DFT results

HSEsol predicts that CuPt-ordered In2PAs(11-20) surface (d_slab = 8.6 Å) has a calculated minimum direct energy gap of 1.596 eV.
PBEsol predicts that YTaO4(100) surface (P21) (d_slab = 5.1 Å) has an IP of 6.75 eV.
r2SCAN predicts that Ba2SrSnHf4O12 (I4/mmm) has a V/N of 14.1 Å³ per atom.
PBE+D3(BJ) predicts that MgCu2SnSe4(100) surface (C2/m) (d_slab = 6.3 Å) has a near-Fermi-level density of states (DOS, window half-width ≈ 0.2 eV) of 0.443 states/eV per atom.
LDA predicts that a two-dimensional crystal of MoSSe (P-3m1) (3 monolayers) has a calculated bandgap of 0.64 eV. Measurements on MoSSe (P3m1) find an optical gap of 1.68 eV (film, 1 layer, photoluminescence).
HSE06+D3(BJ) gives Li3Bi(0001) surface (P63/mmc) (d_slab = 17.0 Å) a CBM depth below vacuum of 2.22 eV.
r2SCAN gives rock-salt ZrN(001) surface (d_slab = 11.4 Å) an electron work function of 2.18 eV. Measurements on ZrN (Fm-3m) find a work function of 3.9 eV.
PBE+D3(BJ) predicts that a selenium dopant on a sulfur site (Se(S)) (site 6 of 9) in monoclinic TaS3 (P21/m) (substituted fraction x = 1/36) has a substitution energy of 0.63 eV.
PBE predicts that a sheet of ZrSn2S6 has an IP of 6.86 eV.
PET-OMat-S+D3(BJ) (machine-learned potential) predicts that a neutral Mo interstitial in WMoS4 (P-6m2) (under -3% of biaxial strain in the (0001) plane, 24-atom cell, from the pure elements) has a ΔEf of 1.68 eV.
LDA gives a nitrogen dopant on an oxygen site (N(O)) in BiGaO3 (R3c) (N doping level: 16.7%) a total spin magnetic moment of the cell of 0.982 μ_B and a highest spin moment of any atom of 0.340 μ_B.
WC gives BiS2(001) surface (C2/m) (d_slab = 22.0 Å) a CBM depth below vacuum of 3.81 eV.